Calculated properties

compound, symmetry, system, method, remark, result, experimental value
intermetallic TiWAl4, I-4m2, -, LAK, -, N(E) within ~0.4 eV of E_F 0.527 states/eV per atom, -
A-type Y2O3, -, -, MACE-MPA-0 (machine-learned potential), -, heat of formation -3.64 eV per atom, Y2O3 (Ia-3): formation enthalpy = -1905.3 kJ/mol (298 K)
AlIn2GaAs4, P-42m, "Fe substituting for In, 1 in 8", HSE06, "doubtful: the k-mesh, or the interpolation on it, may be too coarse", calculated widest band gap in the vicinity of the Fermi level 0.621 eV; calculated occupied-unoccupied gap 0.304 eV; net spin magnetisation per cell 3 μB; maximum spin magnetic moment on a single atom 3.274 μB, -
Tl3AsS3, R3m, -, PBEsol, -, V/N 25.5 Å3/atom, volume = 26.41 Å³/atom (diffraction)
zinc cadmium manganese telluride ZnCd2Mn3Te6, P312, -, LDA, not the ground state; doubtful: it includes the strain energy of another functional's geometry, "energy of mixing ΔE_mix (reference states: CdMnTe2 and ZnMnTe2, both in space group P312) 15.32 meV atom⁻¹", -
rock-salt LaS(001) surface, -, film thickness 8.7 Å, PBEsol, -, N(E) within ~0.2 eV of E_F 0.418 states/eV per atom, -
Mo2SSe3, P3m1, "P(S) center, substitution level 1/4", LDA, -, calculated occupied-unoccupied gap 0.000 eV; calculated widest band gap in the vicinity of the Fermi level 0.204 eV, -
tin platinum selenide SnPtSe4, C2/c, "freestanding sheet, layer count 2", PBE, -, IP 5.51 eV, -